{"formula": "Ti₃MoCo₂Si₃", "sg": "Amm2", "case": "+2% (001) biaxial strain, out-of-plane dimension fixed", "xc": "PBEsol", "density of states within about 0.2 eV of the Fermi energy [states/eV per atom]": 0.604, "strain energy E_s [meV/atom]": 14.27, "mean in-plane normal stress in the tension-positive convention [GPa]": 8.151}
{"formula": "V₂CSb", "sg": "P6₃/mmc", "case": "fixed Ti₂CSb cell", "xc": "r2SCAN+SOC", "density of states within about 0.2 eV of the Fermi energy [states/eV per atom]": 0.856}
{"formula": "VCu₆In", "sg": "P4/mmm", "case": "fixed VPd₆In cell", "xc": "optB88-vdW", "density of states within about 0.2 eV of the Fermi energy [states/eV per atom]": 0.596, "spin polarisation near the Fermi level [%]": 13.11, "maximum atom-resolved spin moment [Bohr magnetons]": 2.043}
{"formula": "Zr₃Ti₂VPd₂", "sg": "C2", "xc": "HSE06", "density of states within about 0.2 eV of the Fermi energy [states/eV per atom]": 0.563}
{"formula": "MoSn2SSe5", "sg": "P3m1", "xc": "r2SCAN+rVV10", "density of states within about 0.2 eV of the Fermi energy [states/eV per atom]": 0.252}
{"formula": "L12 PtCu₃", "xc": "r²SCAN", "density of states within about 0.2 eV of the Fermi energy [states/eV per atom]": 0.446, "Fermi velocity averaged over the Fermi surface [10⁵ m/s]": 5.979}
{"formula": "V₂Mn", "sg": "P3̄m1", "xc": "PBEsol", "density of states within about 0.2 eV of the Fermi energy [states/eV per atom]": 0.674}
{"formula": "Cu2Sb-type manganese aluminum germanide", "sg": "P4/nmm", "case": "(001) plane strained biaxially by -0.75%", "xc": "HISS", "density of states within about 0.2 eV of the Fermi energy [states/eV per atom]": 0.290, "spin polarisation near the Fermi level [%]": -45.77, "maximum atom-resolved spin moment [Bohr magnetons]": 3.530, "observed": "unstrained MnAlGe (P4/nmm): ordered moment 1.4 μB (powder, for Mn, neutron diffraction)"}
{"formula": "Y₄CoCuS₂", "sg": "Amm2", "case": "(001) plane strained biaxially by +3%", "xc": "SCAN", "density of states within about 0.2 eV of the Fermi energy [states/eV per atom]": 0.632}
{"formula": "CdSnS", "sg": "Cmcm", "case": "under an applied pressure of 1 GPa", "xc": "rev-vdW-DF2", "density of states within about 0.2 eV of the Fermi energy [states/eV per atom]": 0.262}
{"formula": "BaCa₃Sn₂Sb₄", "sg": "C2", "case": "under an applied pressure of 2 GPa", "xc": "r²SCAN", "density of states within about 0.2 eV of the Fermi energy [states/eV per atom]": 0.329}
{"formula": "Tm2O2Se", "sg": "P-3m1", "case": "on the lattice of Tm2O2S", "xc": "LDA (VWN)", "density of states within about 0.2 eV of the Fermi energy [states/eV per atom]": 4.081, "spin polarisation near the Fermi level [%]": -96.52, "maximum atom-resolved spin moment [Bohr magnetons]": 1.723}
{"formula": "MnCo", "sg": "R-3m", "xc": "WC", "remark": "not the ground state; doubtful", "density of states within about 0.2 eV of the Fermi energy [states/eV per atom]": 1.678, "Fermi velocity averaged over the Fermi surface [10⁵ m/s]": 3.144}
{"formula": "CuAg₆", "sg": "R3̄m", "case": "under an applied pressure of 10 GPa", "xc": "PBEsol", "density of states within about 0.2 eV of the Fermi energy [states/eV per atom]": 0.272}
{"formula": "BaZnGa₂Cd", "sg": "I4̄m2", "xc": "PBEsol", "density of states within about 0.2 eV of the Fermi energy [states/eV per atom]": 0.408}
{"formula": "CuIrCl₆", "sg": "C2/m", "xc": "LDA", "density of states within about 0.2 eV of the Fermi energy [states/eV per atom]": 1.065}
{"formula": "TiV₃In₂Ge₂", "sg": "P3m1", "xc": "r2SCAN+D3(BJ)", "density of states within about 0.2 eV of the Fermi energy [states/eV per atom]": 0.841}
{"formula": "CdAuP", "sg": "P6₃/mmc", "xc": "LDA", "density of states within about 0.2 eV of the Fermi energy [states/eV per atom]": 0.361}
{"formula": "Ti₆GaN", "sg": "R3̄", "xc": "SCAN+rVV10", "density of states within about 0.2 eV of the Fermi energy [states/eV per atom]": 0.852}
{"formula": "InGaAsSb", "sg": "Pmmm", "xc": "HSE06", "density of states within about 0.2 eV of the Fermi energy [states/eV per atom]": 0.410, "Fermi velocity averaged over the Fermi surface [10⁵ m/s]": 8.762}
{"formula": "Ta₃Pd", "sg": "Cmmm", "case": "under an applied pressure of 8 GPa", "xc": "PBEsol+SOC", "density of states within about 0.2 eV of the Fermi energy [states/eV per atom]": 0.908, "Fermi velocity averaged over the Fermi surface [10⁵ m/s]": 4.089}
{"formula": "RuRh", "sg": "P3̄m1", "case": "+3% [112̄0] uniaxial strain, lateral dimensions fixed", "xc": "PBEsol", "density of states within about 0.2 eV of the Fermi energy [states/eV per atom]": 1.221, "strain energy E_s [meV/atom]": 18.55, "stress along the uniaxial loading direction (positive for tension) [GPa]": 14.44}
{"formula": "MgTiNi4", "sg": "F-43m", "case": "on the lattice of MgZrNi4", "xc": "r²SCAN", "density of states within about 0.2 eV of the Fermi energy [states/eV per atom]": 0.747, "G_VRH [GPa]": 66.37, "Young's modulus E in the Hill approximation [GPa]": 170.3, "single-crystal elastic constant C11 [GPa]": 197.5, "single-crystal elastic constant C12 [GPa]": 97.39, "single-crystal elastic constant C44 [GPa]": 80.17}
{"formula": "Nb2Mo5", "sg": "C2/m", "case": "+3% biaxial strain in the (001) plane", "xc": "r²SCAN", "density of states within about 0.2 eV of the Fermi energy [states/eV per atom]": 0.508, "strain energy E_s [meV/atom]": 38.01, "mean in-plane normal stress in the tension-positive convention [GPa]": 11.69}
{"formula": "La2Bi2In2O", "sg": "I4/mmm", "xc": "HISS", "density of states within about 0.2 eV of the Fermi energy [states/eV per atom]": 0.469}
{"formula": "Mg5Zr3", "sg": "I4/mmm", "case": "-3% biaxial strain in the (001) plane", "xc": "MS-PBEl", "density of states within about 0.2 eV of the Fermi energy [states/eV per atom]": 0.928, "strain energy E_s [meV/atom]": 7.583, "mean in-plane normal stress in the tension-positive convention [GPa]": -2.070}
{"formula": "V₂MoO₆", "sg": "P3̄1m", "case": "(0001) plane strained biaxially by +1.2%", "xc": "r²SCAN", "density of states within about 0.2 eV of the Fermi energy [states/eV per atom]": 0.287, "spin polarisation near the Fermi level [%]": 100, "maximum atom-resolved spin moment [Bohr magnetons]": 1.478, "strain energy E_s [meV/atom]": 3.102, "mean in-plane normal stress in the tension-positive convention [GPa]": 4.394}
{"formula": "LiScRhPt", "sg": "F4̄3m", "case": "fixed MgScRhPt cell", "xc": "LAK", "density of states within about 0.2 eV of the Fermi energy [states/eV per atom]": 0.344, "Fermi velocity averaged over the Fermi surface [10⁵ m/s]": 7.820}
{"formula": "PtAuO₂", "sg": "P2/m", "case": "-3% [001] uniaxial strain", "xc": "PBEsol", "density of states within about 0.2 eV of the Fermi energy [states/eV per atom]": 0.392, "strain energy E_s [meV/atom]": 5.660, "stress along the uniaxial loading direction (positive for tension) [GPa]": -3.861}
{"formula": "Mn₂CoGe", "sg": "F4̄3m", "case": "under an applied pressure of 8 GPa", "xc": "PBEsol", "density of states within about 0.2 eV of the Fermi energy [states/eV per atom]": 0.812, "Fermi velocity averaged over the Fermi surface [10⁵ m/s]": 1.268, "spin polarisation near the Fermi level [%]": 97.69, "maximum atom-resolved spin moment [Bohr magnetons]": 2.496}
{"formula": "Hf₂In₂C", "sg": "R3̄m", "case": "(0001) plane strained biaxially by +1.5%", "xc": "HSE12s", "density of states within about 0.2 eV of the Fermi energy [states/eV per atom]": 0.296}
{"formula": "Ni8Al", "sg": "I4/mmm", "xc": "r²SCAN", "density of states within about 0.2 eV of the Fermi energy [states/eV per atom]": 0.927, "spin polarisation near the Fermi level [%]": -60.30, "G_VRH [GPa]": 100.5, "Young's modulus E in the Hill approximation [GPa]": 259.9, "single-crystal elastic constant C11 [GPa]": 376.8, "single-crystal elastic constant C12 [GPa]": 81.92}